First-principles data

formula & symmetry & case & observed & functional & remark & result \\
\hline
InGaS3 & R3m, no. 160 & - & InGaS3 (P61): band gap 2.73 eV (imaging spectroscopic ellipsometry) & r2SCAN+rVV10 & - & calculated smallest direct gap 1.029 eV \\
C12H11Cl3CoN6 & P-1 & at 0.5 GPa & C12H11Cl3CoN6 (P-1) at ambient pressure: volume 11.87 Å³/atom (100 K, diffraction) & r2SCAN+D3(BJ) & - & volume 11 Å³/atom \\
Pd4AgAu2 & C2/m, no. 12 & - & - & PET-OMat-S (machine-learned potential) & - & transverse speed of sound in a polycrystal 1.619 km/s; elastic Debye temperature 214.6 K \\
Ca3SiO5 & I4/mcm, no. 140 & - & - & MACE-MPA-0 (machine-learned potential) & - & lowest optical phonon at the zone centre (negative if imaginary) -86.70 cm⁻¹ \\
MnIrCoAl & P4/nmm, no. 129 & - & - & rVV10 & - & density of states within about 0.2 eV of the Fermi level 0.693 states/eV per atom; spin polarisation near the Fermi level 83.52 %; shear modulus (Hill average) 87.07 GPa; Young's modulus (Hill average) 227.9 GPa; elastic constant C11 345.6 GPa; elastic constant C12 91.35 GPa \\
NaAuS2 & C2/m, no. 12 & - & - & r²SCAN & - & mean electron mass 0.29 m_e \\
CF4 & C2/c, no. 15 & pressurized to 2 GPa & - & vdW-DF2 & - & lowest optical phonon at the zone centre (negative if imaginary) 62.74 cm⁻¹ \\
Sn4CGe3 & P3m1, no. 156 & - & - & HSE & - & volume 25 Å³/atom \\
VNbFe4 & F-43m, no. 216 & - & - & r²SCAN & doubtful: the cells may be in different spin or electronic states, so their differences needn't come from the stated change & elastic constant C44 111.3 GPa; largest spin moment on one atom 2.449 μB \\
GaAl2P3 & P3m1 & -1.6% uniaxial strain along [0001] & - & r²SCAN & without LO-TO splitting & top optical phonon 460 cm-1 \\
Y3TiAl2O9 & P-3m1, no. 164 & - & - & r²SCAN & - & volume 11 Å³/atom \\
1T-Gd2CCl2 & P-3m1, no. 164 & - & - & DFT-LDA & - & net moment 2.8 μB/atom \\